First-principles data

trigonal CuNi2Sn in P3m1, no. 156, ε_biax = -4.5% in the (0001) plane
functional: PBE
atomic volume: 12.9 Å3/atom
experimental value: unstrained CuNi2Sn (Fm-3m): volume = 13.05 Å³/atom (diffraction)

hexagonal strontium titanium oxide in P6_3/mmc, no. 194
functional: PET-OMat-S (machine-learned potential)
atomic volume: 12.7 Å3/atom
experimental value: SrTiO3 (Pm-3m): volume = 11.91 Å³/atom (diffraction)

hexagonal tungsten disulphide in P6_3/mmc, no. 194, +2.4% [11-20] uniaxial strain
functional: GFN1-xTB (tight binding)
atomic volume: 17.3 Å3/atom
experimental value: unstrained WS2 (P63/mmc): volume = 17.68 Å³/atom (diffraction)

trigonal MoN2V in P-3m1, no. 164
functional: r2SCAN
atomic volume: 9.3 Å3/atom

MnPdPt3Ni3 in P4mm
functional: PBEsol
atomic volume: 13.0 Å3/atom

trigonal AuCuPd3Sn in P3m1, no. 156
functional: PBE
atomic volume: 16.2 Å3/atom

rhombohedral Al4AsP3 in R3m, no. 160
functional: BLYP
atomic volume: 22.6 Å3/atom

rhombohedral GeSi4 in R3m, no. 160, -0.75% [11-20] uniaxial strain
functional: CHGNet 0.3.0 (machine-learned potential)
atomic volume: 21.0 Å3/atom

orthorhombic Ba3O9Ti2Zr in Amm2, no. 38, ε_biax = -1% in the (001) plane
functional: rigid-ion Morse (force field)
remark: doubtful
atomic volume: 13.3 Å3/atom

orthorhombic Ge3Si7W5 in Fmm2, no. 42
functional: PBE
atomic volume: 14.2 Å3/atom

Zn6WTeN8 in Pm, +2.4% uniaxial strain along [001]
functional: PBE
atomic volume: 13.1 Å3/atom

rock salt strontia in Fm-3m, no. 225, P = 5 GPa
functional: PBE
atomic volume: 16.7 Å3/atom
experimental value: SrO (Fm-3m) at ambient pressure: volume = 14.99 Å³/atom (diffraction)

wurtzite beryllia in P6_3mc, no. 186
functional: SevenNet-l3i5 (machine-learned potential)
atomic volume: 7.0 Å3/atom
experimental value: volume = 6.90 Å³/atom (diffraction)

tetragonal CuNi3Zn4 in I4/mmm, no. 139, ε_biax = +0.8% in the (001) plane
functional: r2SCAN
atomic volume: 11.9 Å3/atom

brownmillerite-type In2O5Sr2
functional: r2SCAN
atomic volume: 15.7 Å3/atom
experimental value: volume = 15.46 Å³/atom (diffraction)

rhombohedral AlInSb2 in R3m, no. 160
functional: PBE
atomic volume: 33.2 Å3/atom

rhombohedral C5MoNb2Zr2 in R-3m, no. 166, ε_biax = +1.5% in the (11-20) plane
functional: PBE
atomic volume: 12.0 Å3/atom

rhombohedral C5GeSi4 in R3m, no. 160, P = 0.5 GPa
functional: rev-vdW-DF2
atomic volume: 11.7 Å3/atom

BiSbSe3 in C2
functional: LDA
atomic volume: 26.6 Å3/atom

rhombohedral CrPbSTe in R3m, no. 160
functional: PBEsol
remark: not the ground state
atomic volume: 22.7 Å3/atom

TaHf2NbSi4 in Pmmm
functional: PBEsol
atomic volume: 16.2 Å3/atom

tetragonal Al6NbW in P4/mmm, no. 123, P = 16 GPa
functional: optB86b-vdW
atomic volume: 14.0 Å3/atom

trigonal Ag2Au3Cu2Sn2 in P3m1, no. 156
functional: PBEsol
atomic volume: 17.0 Å3/atom

rhombohedral AlAs4In6Sb3 in R3m, no. 160
functional: PET-OMat-S (machine-learned potential)
atomic volume: 31.7 Å3/atom

hexagonal Cu6GeZn in P-6m2, no. 187, ε_biax = +0.8% in the (0001) plane
functional: PBEsol
atomic volume: 12.2 Å3/atom

W2SSe3 in Pmn21
functional: PET-OMAD-S+D3(BJ) (machine-learned potential)
atomic volume: 18.3 Å3/atom

orthorhombic MoRu11 in Pmm2, no. 25, +2% [100] uniaxial strain
functional: PBE
atomic volume: 14.1 Å3/atom

La2YAlO6 in P-6m2
functional: r2SCAN
atomic volume: 15.2 Å3/atom

Ba2ZrTiO6 in P4/mmm, +1.6% uniaxial strain along [110]
functional: SevenNet-l3i5 (machine-learned potential)
atomic volume: 14.4 Å3/atom

monoclinic BaSb2 in P2_1/m, no. 11
functional: PBE
atomic volume: 36.4 Å3/atom

hexagonal S4TaW in P-6m2, no. 187, +0.8% [11-20] uniaxial strain
functional: optB88-vdW
atomic volume: 19.0 Å3/atom

rhombohedral Mg4PbSeTe4 in R3m, no. 160
functional: LDA
atomic volume: 33.4 Å3/atom